Simulation summary

compound & symmetry & case & method & result & experiment \\
\hline
monoclinic SnPb$_2$MgTe$_4$ & P2/m & - & MACE-MPA-0 (machine-learned potential) & lowest optical phonon at the zone centre (negative if imaginary) 28.09 cm⁻¹ & - \\
orthorhombic CdBa$_2$O$_3$ & Pnma & - & MACE-MPA-0 (machine-learned potential) & lowest optical phonon at the zone centre (negative if imaginary) 43.71 cm⁻¹ & - \\
B$_2$NSb & - & two-dimensional structure, ε$_{biax}$ = +1.5% in plane & DFT-PBEsol & lowest optical phonon at the zone centre (negative if imaginary) 129.2 cm⁻¹ & - \\
tetragonal AlGaMg$_6$ & P4/mmm & - & PET-OMAD-S (machine-learned potential) & lowest optical phonon at the zone centre (negative if imaginary) 98.39 cm⁻¹ & - \\
monoclinic Sn$_2$ZnO$_5$ & C2/c & - & MACE-MPA-0 (machine-learned potential) & lowest optical phonon at the zone centre (negative if imaginary) -26.53 cm⁻¹ & - \\
Ti4PbSiN2 & P2/m & - & DFT (r2SCAN) & lowest optical phonon at the zone centre (negative if imaginary) -37.77 cm⁻¹ & - \\
CoAuSn2 & P-3m1 & - & DFT-PBEsol & lowest optical phonon at the zone centre (negative if imaginary) 99.99 cm⁻¹ & - \\
monoclinic Bi$_3$Ca$_3$As$_2$PS$_3$ & Cm & - & PET-MAD-S 1.6 (machine-learned potential) & lowest optical phonon at the zone centre (negative if imaginary) 53.48 cm⁻¹ & - \\
rhombohedral RhSrCl$_6$ & R-3m & - & DFT-PBEsol & lowest optical phonon at the zone centre (negative if imaginary) -37.50 cm⁻¹ & - \\
hcp Mg & P63/mmc & +3% biaxial strain in the (0001) plane & PET-OMat-S (machine-learned potential) & lowest optical phonon at the zone centre (negative if imaginary) 134.2 cm⁻¹ & - \\
Ruddlesden-Popper strontium orthotitanate & - & under biaxial strain of +0.5% in the (001) plane & DFT-PBEsol & lowest optical phonon at the zone centre (negative if imaginary) 111.5 cm⁻¹; mean electronic relative permittivity 5.044; long-wavelength refractive index (mean over directions) 2.246; birefringence (extraordinary less ordinary index) -0.064 & unstrained Sr2TiO4 (I4/mmm): electronic permittivity = 4.5 (powder, infrared reflectivity fit) \\
triclinic C$_{14}$H$_{14}$N$_4$O$_6$ & P-1 & P = 3 GPa & rVV10 & lowest optical phonon at the zone centre (negative if imaginary) 48.50 cm⁻¹ & - \\